DFT results

Task: estimate the DFT-r2SCAN result for LuMn₂O₆ (space group P3̄1m, no. 162).
Answer: average volume per atom 10.8 Å³/atom

Task: estimate the DFT-PBEsol result for defect chalcopyrite cadmium thiogallate.
Answer: average volume per atom 22.1 Å³/atom
Measurements on it find a volume of 22.37 Å³/atom (diffraction).

Task: estimate the DFT-HSE06 result for ordered Sn₀.₅Ge₀.₅ (space group P6̄m2, no. 187).
Answer: average volume per atom 28.8 Å³/atom

Task: estimate the EAM (force field) result for CoNiPt₂ (space group P4/mmm, no. 123).
Answer: average volume per atom 12.8 Å³/atom

Task: estimate the r2SCAN+D3(BJ) result for tetragonal scheelite BiVO4 (space group I41/a).
Answer: average volume per atom 12.6 Å³/atom
In experiments on BiVO4 (Pbcn), the volume is 13.51 Å³/atom (diffraction).

Task: estimate the PET-MAD-S 1.6 (machine-learned potential) result for Ag₂GeMgSe₄ (space group I4̄, no. 82) (-0.8% strain applied along the [100] axis).
Answer: average volume per atom 25.8 Å³/atom

Task: estimate the MACE-MPA-0 (machine-learned potential) result for OSe₅Ti₆ (space group P6̄2m, no. 189).
Answer: average volume per atom 16.2 Å³/atom

Q: What does PET-OMAD-S+D3(BJ) (machine-learned potential) give for greenockite (cadmium sulfide)?
A: The average volume per atom is 24.0 Å³/atom.
Experimentally, it has a volume of 25.12 Å³/atom (diffraction).